Crystal  Symmetry  Case  expt.  Functional  Remark  Volume per atom [Å³/atom]
Fe2Te3  R-3  -  -  BEEF-vdW  -  21.7
Cs2YBiS4  P2/m  -  -  GGA-PBEsol  -  28.9
Mo4Co3Ni3  P3m1  -  -  MACE-MPA-0 (machine-learned potential)  -  13.0
Pb5S2SeTe2  I4mm  +0.8% biaxial strain in the (110) plane  -  GGA-PBEsol  -  30.2
La3AuN3  P4/mmm  +0.75% uniaxial strain along [100]  -  r2SCAN+SOC  -  18.5
Sr2LaRuO6  P4/mmm  -  -  r²SCAN  -  15.7
MnFe2MgN  P4/mmm  ε_biax = +2% in the (001) plane  -  LDA  -  10.5
Ti2TaV3C4  P-3m1  at 12 GPa  -  HSE  -  10.9
YSc6InN8  C2/m  +2% biaxial strain in the (001) plane  -  SevenNet-0 (machine-learned potential)  -  12.4
CdO  Fm-3m  -  volume = 12.94 Å³/atom (diffraction)  GGA-PBEsol  -  13.0
gamma-Ni  -  ε_biax = +1.5% in the (110) plane  unstrained Ni (Fm-3m): volume = 10.94 Å³/atom (293 K, diffraction)  LDA  -  10.2
BaIrPtO6  P312  ε_biax = -0.5% in the (0001) plane  -  GGA-PBEsol  doubtful  15.0
TiCoSi  P-62m  ε_biax = -3% in the (10-10) plane  -  MACE-MPA-0 (machine-learned potential)  -  12.6
Rb2AgP  Cmcm  -  -  GGA-PBEsol  -  30.2
AgCuHgSnSe4  Aem2  -  -  LDA  -  25.6
1T-TiSe2  -  -  volume = 21.60 Å³/atom (diffraction)  LDA  -  20.3